Simulation summary

Q: What does WC give for AlIn2O6Sc in R3?
A: The calculated band gap is 2.66 eV.

Q: What does AM05 give for Cr2MoO9 in P4/mmm (at 10 gigapascals)?
A: The volume is 11.8 Å³/atom.

Q: What does PW91 give for galena (PbS) in Fm-3m (remark: without LO-TO splitting)?
A: The top optical phonon is 53 cm-1.
As measured, it has a highest zone-centre phonon of 65 cm⁻¹ (at 300 K).

Task: estimate the LDA result for Se2Sn in Ibam (+1.5% uniaxial deformation along [100], cell otherwise fixed).
Answer: energy relative to the unstrained cell 0.530 meV/atom and uniaxial stress, positive in tension 0.357 GPa

Q: What does PBEsol give for Au3Bi2 in P-3m1?
A: The density is 14.19 g/cm³, the mean distance to the nearest neighbour is 2.852 Å, the lattice constant a is 4.597 Å, the lattice constant c is 6.450 Å and the mean distance from the Bi site to its 11 nearest neighbours is 3.240 Å.

Q: What does r²SCAN give for cubic La2O3 in Ia-3?
A: The energy of formation is -3.76 eV/atom.
Experiment gives La2O3 (A-type, P-3m1) a formation enthalpy of -1793.7 kJ/mol (298 K).

Task: estimate the PBE result for ordered Hf0.5Ti0.5NbO4 in Cmm2 (+3% uniaxial deformation along [001], cell otherwise fixed) (remark: doubtful).
Answer: density of states within about 0.4 eV of the Fermi level 0.584 states/eV per atom

Q: What does PBE+D2 give for ordered Ge0.2Si0.8C in P3m1?
A: The hole mass (harmonic mean over directions) is 0.565 m_e.

Q: What does r2SCAN+rVV10 give for ordered PtS1.4Se0.6 in P3m1 (P3m1 ordered phase, 20% dissimilar pairs)?
A: The density of states within about 0.4 eV of the Fermi level is 0.121 states/eV per atom.

Task: estimate the PBE result for GeSi14C in P3m1 (-0.8% uniaxial strain along [11-20]).
Answer: calculated band gap 0.00 eV

Task: estimate the SevenNet-0 (machine-learned potential) result for NbO8RuV2 in Cmmm (remark: without LO-TO splitting).
Answer: top optical phonon 652 cm-1

Task: estimate the PBE result for FePtPdNi in Pmmm (-1.2% biaxial strain in the (010) plane).
Answer: volume 13.5 Å³/atom

Task: estimate the r²SCAN result for TiGaAl2Sb4 in P-4m2.
Answer: net moment 0.12 μB/atom

Task: estimate the PBEsol result for VW in Cmmm (under biaxial strain of -1% in the (001) plane).
Answer: density of states at the Fermi level 0.877 states/eV per atom, mean Fermi velocity 5.118 10⁵ m/s, energy relative to the unstrained cell 3.449 meV/atom and mean in-plane stress, positive in tension -3.963 GPa

Q: What does PBE give for AuPt in P-6m2?
A: The mean Fermi velocity is 7.482 10⁵ m/s.

Q: What does EAM (force field) give for Co3Cu2Ni in Cm?
A: The lowest optical phonon at the zone centre (negative if imaginary) is 105.5 cm⁻¹.

Task: estimate the r²SCAN result for InC6 in P6/mmm.
Answer: calculated band gap 0.00 eV

Q: What does WC give for CoFe2Ni2 in I4mm?
A: The density of states within about 0.2 eV of the Fermi level is 0.901 states/eV per atom, the spin polarisation near the Fermi level is -52.44 % and the largest spin moment on one atom is 2.471 μB.

Task: estimate the MACE-MPA-0 (machine-learned potential) result for Hf2N5Ti2W in Imm2 (remark: without LO-TO splitting).
Answer: top optical phonon 528 cm-1

Task: estimate the HSE06@PBE result for AlGa2LuO6 in Cm (remark: doubtful: the pseudopotential, basis or grid may have caused an error).
Answer: calculated band gap 4.71 eV

Q: What does PBE give for TaNb3C4 in Cmmm (+2% biaxial strain in the (001) plane, other dimensions held)?
A: The density of states within about 0.2 eV of the Fermi level is 0.369 states/eV per atom, the energy relative to the unstrained cell is 19.69 meV/atom and the mean in-plane stress, positive in tension is 13.50 GPa.

Task: estimate the PBEsol result for BBa3O3P in P63/mmc (under biaxial strain of -1% in the (0001) plane).
Answer: static permittivity 15.7

Task: estimate the Tersoff (force field) result for zinc-blende Si0.5Ge0.5 (under biaxial strain of +0.5% in the (001) plane).
Answer: energy relative to the unstrained cell 0.504 meV/atom and mean in-plane stress, positive in tension 0.756 GPa

Task: estimate the HSE06 result for an ultrathin sheet of GaS.
Answer: ionization energy 6.86 eV